* orthorhombic TcNa3O2N2 (Fmm2, No. 42): the Bethe-Salpeter equation (on r2SCAN's bands) binding energy of the lowest singlet exciton by the Bethe-Salpeter equation 2.437 eV, height of the lowest singlet exciton above the lowest triplet 564.9 meV
* β-GaN: HSE06 calculated band gap 3.00 eV; vs experiment: band gap = 3.23 eV (zincblende, 298 K)
* monoclinic CdCs7BC57 (Pm, No. 6): r²SCAN volume 14.3 Å³/atom
* trigonal Sn2Ba (P-3m1, No. 164): r2SCAN+rVV10 volume 35.2 Å³/atom; vs experiment: volume = 34.65 Å³/atom (293 K, diffraction)
* tetragonal HoAgTe2 (P-421m, No. 113): r2SCAN+rVV10 (remark: 4f levels left out) calculated band gap 1.04 eV
* tetragonal Pd2MgLiSb2 (P-4m2, No. 115): r²SCAN net magnetic moment 0.00 μB/atom
* orthorhombic PtSiS (Pca21, No. 29): r²SCAN net magnetic moment 0.00 μB/atom
* tetragonal GaTiPo (P4/nmm, No. 129): r2SCAN+rVV10 (remark: the magnetic order is undecided) largest atomic moment 0.22 μB, magnetisation 0.00 T, size of the spin polarisation at Fermi level 0.0 %, lead of parallel spins over the best other order 0.0 meV per magnetic atom
* orthorhombic Sn2GaBr5 (Pbcn, No. 60): r2SCAN+rVV10 with independent particles and HSE06's gap electronic permittivity by independent particles 5.97, Abbe number 9.7, spread of the onset of absorption between polarisations 0.20 eV, limiting solar efficiency of a film 500 nm thick 2.6 %, absorption coefficient at 589 nm 0.00 per μm
* tetragonal Na2BF5 (I41/amd, No. 141): r²SCAN electronic permittivity 1.69
* cubic AlGa2NaF6 (Fm-3m, No. 225): r²SCAN electronic permittivity 2.99, lowest optical vibration at Γ -55 cm⁻¹, highest vibration at Γ, with the longitudinal shift 634 cm⁻¹
* monoclinic WNbRbO6 (Cc, No. 9): r²SCAN volume 15.7 Å³/atom
* Li2BeSbH (R3m): HSE06 calculated least direct gap 2.85 eV, density 3.18 g/cm³
* tetragonal Cd2Rh (P4/mmm, No. 123): r²SCAN density 8.76 g/cm³, energy above competing phases -6 meV/atom, cohesive energy 2.72 eV/atom, states at Fermi level 0.30 per eV per atom
* tetragonal TaSiSb (P4/nmm, No. 129): rev-vdW-DF2 density 10.00 g/cm³, states at Fermi level 0.233 per eV per atom
* rhombohedral SnLiCl3 (R-3, No. 148): PBE net magnetic moment 0.00 μB/atom
* Pr4O5Se (Cm): HSE06 (remark: 4f levels left out) calculated band gap 4.08 eV
* trigonal FeSrNaF6 (P3, No. 143): r2SCAN+U volume 13.2 Å³/atom; vs experiment: FeSrNaF6 (P212121): volume = 14.51 Å³/atom (diffraction)
* rhombohedral Rb2MoO6Se (R3m, No. 160): GW (G₀W₀@r2SCAN) calculated band gap 4.90 eV
* rhombohedral NaClO3 (R3m, No. 160): r²SCAN volume 14.5 Å³/atom; vs experiment: NaClO3 (P21/c): volume = 14.67 Å³/atom (diffraction)
* rhombohedral ReTaO6 (R3, No. 146): r²SCAN (remark: without LO-TO splitting) highest zone-center phonon frequency 1049 cm-1
* 3R-ZrCl2 (R3m, No. 160): HSE06+D3 static dielectric constant 9.1
* Tl2Cu2Hf3Se8 (C2/m): r2SCAN+rVV10 calculated least direct gap 0.88 eV
* Y2NbRu3 (P63/mmc): r²SCAN density 8.55 g/cm³, energy above competing phases -9 meV/atom, cohesive energy 5.96 eV/atom, states at Fermi level 0.66 per eV per atom
* D024 Pt3Ti: r²SCAN formation energy -0.92 eV/atom
* 1T-HfS2 (P-3m1): HSE06+D3 calculated band gap 1.60 eV; vs experiment: band gap = 1.96 eV (n-type)
* inverse spinel TiMg2O4 (Imma, No. 74): DD-r2SCANH excess of the least direct gap over the band gap by DD-r2SCANH 0.04 eV
* orthorhombic Cs2GeI2Cl2 (Fmm2, No. 42): r2SCAN+rVV10 formation energy -1.51 eV/atom
* orthorhombic HfO2 (Pbcn, No. 60): r²SCAN shear modulus 83 GPa, Young's modulus 217 GPa; vs experiment: HfO2 (P21/c): shear modulus = 109.2 GPa (powder, sonic resonance at room temperature); HfO2 (monoclinic, P21/c): Young's modulus = 240 GPa (298 K)
* CsBr2Cl (Pmma): r2SCAN+rVV10 net magnetic moment 0.00 μB/atom
* orthorhombic Sr2Ge (Pnma, No. 62): r2SCAN+rVV10 hole mass in the heaviest direction 2.65 mₑ, holes' distance to the next band at their edge 0.01 eV, electrons' least distance to the next band, among the states near their edge 0.35 eV, holes' least distance to the next band, among the states near their edge 0.00 eV, mean mass of the heavier carrier 0.62 mₑ, contrast between the electrons' and the holes' directions 5.6
* trigonal HfCs2I6 (P-3m1, No. 164): r²SCAN calculated band gap 2.54 eV